{"compound": "Tl₆SI₄", "space_group": "P4/mnc", "method": "DFT-HSE06", "formation energy per atom [eV/atom]": -0.66, "lab value": "formation enthalpy = -595.1 kJ/mol (298 K, EMF)"}
{"compound": "fluorite-type strontium dichloride", "method": "LAK", "formation energy per atom [eV/atom]": -2.94, "lab value": "formation enthalpy = -828.9 kJ/mol (cubic, 298 K)"}
{"compound": "K3GdF6", "space_group": "P21/c", "method": "DFT-PBEsol", "formation energy per atom [eV/atom]": -3.29}
{"compound": "Sr2PbO4-type dicadmium stannate", "method": "rVV10", "formation energy per atom [eV/atom]": -1.48}
{"compound": "L21 GaHfNi₂", "method": "r²SCAN+D3", "formation energy per atom [eV/atom]": -0.57}
{"compound": "full-Heusler GaTiCo₂", "method": "DFT-r2SCAN", "formation energy per atom [eV/atom]": -0.51, "lab value": "formation enthalpy = -216.8 kJ/mol (powder, 298 K, high-temperature direct synthesis calorimetry)"}
{"compound": "huanzalaite (magnesium wolframate)", "method": "r²SCAN+rVV10, corrected for spin-orbit coupling", "formation energy per atom [eV/atom]": -2.69, "lab value": "formation enthalpy = -345.2 kcal/mol, or -2.495 eV/atom (298 K)"}
{"compound": "rocksalt yttrium monosulphide", "method": "r²SCAN0", "formation energy per atom [eV/atom]": -2.27}
{"compound": "rocksalt lead monoselenide", "space_group": "Fm3̄m", "method": "PET-OMATPES (a learned potential that was trained on r²SCAN), at its own relaxed structure and not DFT's", "formation energy per atom [eV/atom]": -0.68, "lab value": "formation enthalpy = -102.9 kJ/mol (298 K)"}
{"compound": "Mn5Si3O12", "space_group": "Ia-3d", "method": "r²SCANh", "formation energy per atom [eV/atom]": -2.50}
{"compound": "Ag₂Sc", "space_group": "I4/mmm", "method": "BLYP", "formation energy per atom [eV/atom]": -0.34}
{"compound": "Eu2ZnGe2OS6", "space_group": "P-421m", "method": "revPBE+D3", "formation energy per atom [eV/atom]": -1.29}
{"compound": "anglesite (plumbous sulfate)", "method": "B3LYP", "formation energy per atom [eV/atom]": -1.48, "lab value": "formation enthalpy = -919.94 kJ/mol (anglesite, 298 K)"}
{"compound": "CoB", "space_group": "Pnma", "method": "DFT (LDA)", "formation energy per atom [eV/atom]": -0.52}
{"compound": "CsCl-type RuTi", "method": "BLYP", "formation energy per atom [eV/atom]": -0.78, "lab value": "formation enthalpy = -154 kJ/mol (by calorimetry)"}
{"compound": "6H-B phase of NiBa₃Sb₂O₉", "method": "HSEsol", "formation energy per atom [eV/atom]": -2.22}
{"compound": "hauerite (MnS2)", "space_group": "Pa-3", "method": "vdW-DF3-opt2", "formation energy per atom [eV/atom]": -0.60, "lab value": "formation enthalpy = -223.8 kJ/mol (hauserite, 298.15 K)"}
{"compound": "In₂BaO₄", "space_group": "P2₁/c", "method": "MS2", "formation energy per atom [eV/atom]": -1.92}
{"compound": "carobbiite (potassium fluoride)", "method": "optB86b-vdW", "formation energy per atom [eV/atom]": -2.88, "lab value": "formation enthalpy = -567 kJ/mol, or -2.94 eV/atom (298.15 K, National Bureau of Standards evaluated thermochemical data)"}
{"compound": "CuSCN", "space_group": "Pbca", "method": "DFT-r2SCAN", "formation energy per atom [eV/atom]": 0.14}
{"compound": "bixbyite diindium trioxide", "space_group": "Ia3̄", "method": "RPBE", "formation energy per atom [eV/atom]": -1.40, "lab value": "formation enthalpy = -926 kJ/mol (C-M2O3 type, 298 K)"}
{"compound": "CeWO4Cl", "space_group": "Pc", "method": "r²SCAN+rVV10, corrected for spin-orbit coupling", "formation energy per atom [eV/atom]": -2.87}
{"compound": "RbBO₂ (rubidium metaborate)", "space_group": "R3̄c", "method": "r²SCANh", "formation energy per atom [eV/atom]": -2.45, "lab value": "formation enthalpy = -971 kJ/mol, or -2.516 eV/atom (298 K)"}
{"compound": "Ag₃Ba₄Ge₂₀", "space_group": "Pm3̄n", "method": "HSE06+D3", "formation energy per atom [eV/atom]": -0.31}